Relaxed structures from a DFT study of wurtzite CdS (P63mc) with I on 6.25% of the S sites (1.2×10²¹ cm⁻³); periodic array of neutral dopants, at the undoped r2SCAN+rVV10 lattice

They can include metastable forms, forms that only their symmetry keeps from distorting, and reference structures, such as a clean host or a free molecule. Many lattices were held, and may come from another functional.

A doped cell (Cd16S15I), relaxed in r2SCAN on the undoped crystal's lattice:
{"group": "P3m1", "cell": {"a": 8.287, "c": 13.472}, "sites": [["Cd", "1a", 0, 0, 0.2495], ["Cd", "1a", 0, 0, 0.7443], ["Cd", "1c", "2/3", "1/3", 0.0404], ["Cd", "1c", "2/3", "1/3", 0.4957], ["Cd", "3d", 0.0044, 0.5022, 0.2537], ["Cd", "3d", 0.0443, 0.5222, 0.7399], ["Cd", "3d", 0.1654, 0.3308, 0.0028], ["Cd", "3d", 0.1659, 0.3317, 0.4975], ["I", "1c", "2/3", "1/3", 0.8183], ["S", "1a", 0, 0, 0.0626], ["S", "1a", 0, 0, 0.5592], ["S", "1c", "2/3", "1/3", 0.3078], ["S", "3d", 0.0082, 0.5041, 0.0653], ["S", "3d", 0.1632, 0.3264, 0.8149], ["S", "3d", 0.1655, 0.331, 0.3112], ["S", "3d", 0.5, 0, 0.5571]]}
